Simulation summary

DFT (LDA) gives chromium disilicide [P6422] a m_e* of 0.78 mₑ. As measured, CrSi2 (P6422) has an electron mass of 20.2 m_e (C40, density-of-states).
PBE+D3 predicts that BAlP2 [R3m] has a m_e* of 0.33 mₑ.
DFT-PBEsol gives SnGe3O8 [P2] (uniaxial strain ε = +1% along [001]) a m_e* of 0.19 mₑ.
BLYP gives BaCaTi2O6 [Fm-3m] a m_e* of 0.56 mₑ.
DFT-PBE predicts that InGaAl2O6 [R3] (-0.8% biaxial strain in the (0001) plane) has a m_e* of 0.30 mₑ.
DFT-PBE predicts that Ba2HfZrO6 [Fm-3m] (-3% equibiaxial strain in (001), other strain components zero) has a m_e* of 0.44 mₑ.
DFT-PBEsol gives an atomically thin sheet of WSSe (under an in-plane biaxial strain of +2%) a m_e* of 0.30 mₑ.
DFT (LDA) predicts that an atomically thin sheet of TiPt2S2Se4 (+2% uniaxial strain along the shortest lattice vector) (remark: doubtful: the k-points may have missed a band edge, or a crossing of bands) has a m_e* of 1.06 mₑ.
DFT-PBE gives a sheet of GeSe (+1.5% biaxial strain in its plane) a m_e* of 0.23 mₑ.
DFT (LDA) gives TlAlSiO4 [P63] (remark: doubtful) a m_e* of 0.75 mₑ.
DFT-PBEsol predicts that an atomically thin sheet of SnGePCl (under an in-plane biaxial strain of +0.75%) (remark: doubtful: the k-points may have missed a band edge, or a crossing of bands) has a m_e* of 0.52 mₑ.
SCAN predicts that YInGa2N4 [I-4] has a m_e* of 0.21 mₑ.
DFT-PBEsol predicts that Pb5S2Se2Te [R-3m] (remark: doubtful: the gap is so narrow that the bands may be inverted) has a m_e* of 0.11 mₑ.
DFT (LDA) predicts that ScAl5N6 [R3] (under biaxial strain of +3% in the (11-20) plane) (remark: doubtful) has a m_e* of 0.93 mₑ.
DFT (LDA) gives 3R-MoSe2 [R3m] a m_e* of 0.53 mₑ. In experiments on MoSe2 (1H monolayer, P63/mmc), the electron mass is 0.8 m_e (monolayer, temperature dependence of Shubnikov-de Haas oscillation amplitude).
DFT-PBEsol predicts that tetragonal zinc difluoride has a m_e* of 0.42 mₑ.
GLLB-SC predicts that BAl3As4 [Amm2] (under biaxial strain of -1.5% in the (100) plane) has a m_e* of 0.18 mₑ.
GLLB-SC gives vacancy-ordered double perovskite cesium hexachlorotellurate a m_e* of 0.75 mₑ.
GLLB-SC gives hexagonal delafossite copper scandium oxide a m_e* of 0.75 mₑ.
DFT-PBEsol gives Pb2ScVO6 [Amm2] (on the lattice of Pb2ScNbO6) a m_e* of 1.61 mₑ.
DFT-PBE gives YbNbO4 [Cmmm] a m_e* of 0.91 mₑ.
WC predicts that caesium bismuthide [Fm-3m] (with the lattice vectors of Cs3Sb) has a m_e* of 0.12 mₑ.
DFT-PBEsol gives gamma-tungstic oxide (uniaxial strain ε = -2% along [010]) (remark: doubtful) a m_e* of 0.45 mₑ. In experiments on unstrained WO3 (P21/c), the electron mass is 0.9 m_e (298 K, approximate value).
WC gives Sn2BiNbO6 [Amm2] (remark: doubtful) a m_e* of 1.17 mₑ.